DFT results

## chalcopyrite CdGeAs2 in I-42d
DFT (r2SCAN) results
formation energy from the elements: -0.16 eV/atom
expt.: formation enthalpy -64.8 kJ/mol

## CuIn2Bi in R3m
DFT (r2SCAN) results
density of states within about 0.2 eV of the Fermi energy: 0.419 states/eV per atom
mean Fermi velocity ⟨v_F⟩: 9.324 10⁵ m/s

## beta-Ca3N2
PET-MAD-S 1.6 (machine-learned potential) results
arithmetic mean of the Voigt and Reuss shear moduli: 38.43 GPa
Young's modulus E in the Hill approximation: 98.49 GPa
single-crystal elastic constant C11: 131.3 GPa
single-crystal elastic constant C12: 60.07 GPa
single-crystal elastic constant C13: 43.96 GPa
single-crystal elastic constant C33: 119.8 GPa

## RuTa2W2 in I4/mmm
DFT (PBEsol) results
formation energy from the elements: -0.20 eV/atom

## ordered BeZnS0.5Te1.5 in Pmm2, P = 2 GPa
DFT (PBEsol) results
onset of the high-absorption region (α ≥ 10/μm): 2.898 eV
R(589 nm): 28.03 %
589 nm refractive index: 3.249
extinction coefficient k at 589 nm: 0.068
193 nm refractive index: 1.683
extinction coefficient k at 193 nm: 2.720

## Ag3AsO4 in R3c, +1% uniaxial strain along [11-20]
CAM-B3LYP results
theoretical energy gap: 4.50 eV
expt.: Ag3AsO4 (P-43n): optical gap 1.55 eV (from a Tauc plot for direct transitions, at an unstated temperature, by diffuse reflectance, on a powder)

## NiAg2CuO4 in P2/m
DFT (r2SCAN) results
remark: doubtful
net magnetization: 0.33 μB per atom

## Cs2NaVI6 in P-3m1, +3% shear strain between [1-100] and [0001]
MS0 results
remark: doubtful: the average over energy may be far from the value at the Fermi level itself, and can even change the other way
density of states within about 0.2 eV of the Fermi energy: 0.527 states/eV per atom

## Mg2Zr2Mn in I4/mmm, -3% uniaxial strain along [110]
mBEEF results
theoretical energy gap: 0.00 eV

## Co2FeNi in P2/m
SevenNet-l3i5 (machine-learned potential) results
arithmetic mean of the Voigt and Reuss shear moduli: 68.02 GPa
Young's modulus E in the Hill approximation: 178.3 GPa
Voigt-Reuss-Hill Poisson ratio ν_VRH: 0.311
polycrystalline longitudinal sound velocity: 5.359 km s⁻¹
isotropic aggregate V_S: 2.807 km s⁻¹
Θ_D (elastic): 418.1 K

## NpCuSbO in P4/nmm
CHGNet 0.3.0 (machine-learned potential) results
remark: doubtful: it relaxed to a cell whose proportions differ from the given one's by over 8%
average volume per atom: 18.4 Å3/atom

## Cd6HgTe7 in R3m
MACE-MPA-0 (machine-learned potential) results
bulk modulus: 33 GPa

## PdHgIn4 in Fd-3m
BEEF-vdW results
density of states within about 0.4 eV of the Fermi energy: 0.372 states/eV per atom

## BaCuZn2 in R-3m
DFT (LDA) results
remark: doubtful: it includes the strain energy of another functional's geometry
energy relative to the Cmcm phase: 19.94 meV atom⁻¹

## Co3Ge2Nb in P4/mmm
PBEsol+SOC results
density of states within about 0.2 eV of the Fermi energy: 0.742 states/eV per atom
largest atomic spin magnetic moment: 0.445 μ_B
maximum absolute local orbital moment: 0.023 μ_B

## InGa6Sb3As4 in R3m
hybrid DFT (HSE06) results
theoretical energy gap: 0.00 eV